DFT results

zircon-type BVO | GGA-PBE | mean atomic volume: 14.8 Å^3/atom [measured: volume = 14.63 Å³/atom (diffraction)]
W2Mo2Se7Te (P3m1), +3% biaxial strain in the (0001) plane | LDA | electron band mass: 0.46 m0
pyrochlore indium germanate | GGA-PBE | electron band mass: 0.17 m0
monoclinic GePb₃C₃Sn (Pm, No. 6), ε_biax = +1% in the (100) plane | LAK | electronic density of states near the Fermi level (within about 0.2 eV): 0.149 states/eV per atom
hexagonal GeSi₃ (P6̄m2, No. 187), ε_biax = +1.5% in the (112̄0) plane | GGA-PBE | calculated band gap: 0.26 eV
rhombohedral WIn₆O₁₂ (R3̄, No. 148), +0.5% uniaxial strain parallel to [11̄00] | HSE06@PBE | calculated band gap: 3.57 eV
molybdenum ditelluride, isolated sheet, +1% in-plane biaxial strain | LAK | strain energy per atom: 2.128 meV/atom | mean normal membrane stress (tension positive): 0.968 N/m
tetragonal scandium niobate (P4̄m2, No. 115) | SevenNet-0+D3(BJ) (machine-learned potential) | mean atomic volume: 10.5 Å^3/atom